Task: estimate the HSE06 hybrid DFT result for CuZnAlWN4 (I-4).
Answer: calculated band gap 2.29 eV

Task: estimate the HSE06 hybrid DFT result for Ge2SeS (P2_1/m, #11).
Answer: calculated band gap 0.44 eV
Experimentally, Ge2SeS (alloy, Pnma) has a band gap of 1.38 eV (polarised absorption and photoreflectance).

Task: estimate the HSE06 hybrid DFT result for LiBiI4 (P2/m, #10).
Answer: calculated band gap 2.46 eV

Task: estimate the r2SCANh result for K2CdGeSe4 (I-42m, #121).
Answer: calculated band gap 2.78 eV

Q: What does HSE06+D3 give for SiNF7 (R3m, #160)?
A: The calculated band gap is 8.42 eV.

Q: What does an optimally tuned hybrid with spin-orbit coupling give for V2Mo2O11 (P1, #1)?
A: The calculated band gap is 2.72 eV.

Q: What does r2SCAN+rVV10 give for Li2Sr2Ca2Ge2Te4Se3 (R-3m, #166)?
A: The calculated band gap is 0.00 eV.

Task: estimate the DFT (PBEsol) result for BaZnP2Se6 (P2_1, #4).
Answer: calculated band gap 1.91 eV

Q: What does r2SCAN meta-GGA give for potassium calcium triiodide (KCaI3) (R3c, #161)?
A: The calculated band gap is 4.69 eV.

Task: estimate the HSE06 hybrid DFT result for Rb3Mo2N5 (R-3c).
Answer: calculated band gap 2.00 eV

Q: What does HSE06 hybrid DFT give for calciborite (calcium metaborate) (Pccn, #56)?
A: The calculated band gap is 7.91 eV.

Q: What does HSE06 hybrid DFT give for Lu10Bi2Pt2Sn7Ge3O42 (P-3m1, #164)?
A: The calculated band gap is 4.54 eV.